Computed values

Experimentally, Ag3AsO4 (P-43n) has an optical gap of 1.55 eV (from a Tauc plot for direct transitions, at an unstated temperature, by diffuse reflectance, on a powder).
Q: What does HSE06 give for silver orthoarsenate (I-42m)?
A: The calculated band gap E_g is 1.3 eV.

Task: estimate the r²SCAN result for La3Fe2Ni13 (Cmmm).
Answer: net magnetization 0.6 μB/atom

Task: estimate the r²SCAN result for WMnB (P4/mbm) (no spin).
Answer: ρ 13.16 g/cm³, atomization energy per atom 5.94 eV per atom and total density of states (TDOS) at E_F 0.84 per eV per atom

In the lab, LuPO4 (I41/amd) shows a shear modulus of 73.3 GPa (Hill average of elastic constants measured by Brillouin scattering) and a Young's modulus of 192.1 GPa (Hill average of elastic constants measured by Brillouin scattering).
Q: What does r²SCAN give for lutetium orthophosphate (I41/a)?
A: The G is 85 GPa and the elastic modulus (E) is 220 GPa.

Q: What does r2SCAN+D4 give for P3NF6 (P63/m)?
A: The average volume per atom is 16 Å^3/atom.

Q: What does G₀W₀@r2SCAN give for spinel Lu2MgSe4 (start: r²SCAN)?
A: The min. E_g^dir (G0W0, r2SCAN start) is 3.05 eV and the energy difference between the lowest direct and fundamental quasiparticle gaps (G₀W₀, r²SCAN starting point) is 0.00 eV.

Q: What does r²SCAN give for CaPb(BO3)2 (R-3)?
A: The ρ is 5.20 g/cm³, the E_compound − E_competing phases is -11 meV per atom and the atomization energy per atom is 5.79 eV per atom.

Task: estimate the r2SCAN+rVV10 result for Cu2MnGa (P4/nmm).
Answer: maximum local magnetic moment 3.75 μB, magnetization 0.00 T, magnitude of the spin polarization at the Fermi level 0.0 % and energy gain of the FM state over the most stable alternative spin configuration -10 meV per magnetic atom

Q: What does HSEsol give for Li4BaCaTe4 (P2/m)?
A: The formation energy per atom is -1.5 eV per atom.

Task: estimate the r2SCAN+D4 result for Y6Bi2Se5S7 (Pm).
Answer: net magnetization 0.0 μB/atom

Task: estimate the r2SCAN+rVV10 result for RbRa2SbBr2 (P63/mmc).
Answer: net magnetization 0.0 μB/atom

Task: estimate the PBE result for Dy3Pd2Si3 (Cmcm).
Answer: formation energy per atom -1.0 eV per atom

Q: What does r²SCAN give for UTa4N5 (P63/mmc)?
A: The B_0 is 274 GPa.

Q: What does r²SCAN give for Rb(ClO4)Ne (Cmcm)?
A: The formation energy per atom is -0.6 eV per atom.

Measurements on LuVO4 (I41/amd) find a density of 6.266 g/cm³ (zircon-type, single crystal, 296 K, X-ray density, single-crystal X-ray diffraction).
Q: What does r2SCAN+rVV10 give for zircon-type lutetium orthovanadate?
A: The ρ is 6.35 g/cm³, the E_compound − E_competing phases is -204 meV per atom and the atomization energy per atom is 6.78 eV per atom.

Task: estimate the PBEsol result for TaNbN (Pca21).
Answer: formation energy per atom -1.1 eV per atom

Experiment gives Li2O (Fm-3m) a formation enthalpy of -599 kJ/mol, or -2.07 eV/atom (298 K).
Q: What does PBEsol give for lithia (Fm-3m)?
A: The formation energy per atom is -1.9 eV per atom.

Task: estimate the r2SCAN+U+rVV10 result for Na2CuV2F14 (C2).
Answer: ρ 3.32 g/cm³ and E_compound − E_competing phases 24 meV per atom

Task: estimate the r²SCAN result for PdTh2O5 (C2/m).
Answer: formation energy per atom -3.2 eV per atom

Q: What does r²SCAN give for Hf3Ti (R3m)?
A: The B_0 is 108 GPa.

Q: What does LDA give for Lu7Cr5O18 (P21/c) (compare: mixture)?
A: The LDA-calculated energy gap is 1.07 eV.

Task: estimate the HSE06 result for Pa2O4S (R-3m).
Answer: calculated band gap E_g 2.4 eV

Q: What does r²SCAN give for Zr3Pd2CuAl3 (P-62m)?
A: The ρ is 6.72 g/cm³, the atomization energy per atom is 5.11 eV per atom and the total density of states (TDOS) at E_F is 0.492 per eV per atom.

Q: What does PBE give for NiSc2TiO6 (R3)?
A: The maximum local magnetic moment is 1.53 μB, the magnetization is 0.00 T and the energy gain of the FM state over the most stable alternative spin configuration is -4 meV per magnetic atom.